| Crystal | Space group | System | Theory | Result | experimental value |
|---|---|---|---|---|---|
| WMo<sub>3</sub>Se<sub>6</sub>Te<sub>2</sub> | No. 187 | - | DD-RSH-CAM | theoretical widest gap near the Fermi level 0.993 eV; theoretical gap between filled and empty levels 0.993 eV | - |
| cotunnite hafnium dioxide | - | - | HSE06 | theoretical smallest direct gap 5.012 eV | HfO2 (monoclinic, P21/c): smallest direct gap = 5.61 eV (powder, 300 K, diffuse reflectance) |
| Ba<sub>2</sub>CaUO<sub>6</sub> | No. 14 | - | r2SCAN | volume 16.4 Å³ per atom | - |
| Ag<sub>2</sub>SbS<sub>3</sub> | No. 44 | (1 0 0) slab, film thickness 9.2 Å | MGGAC | ionization potential 6.00 eV | - |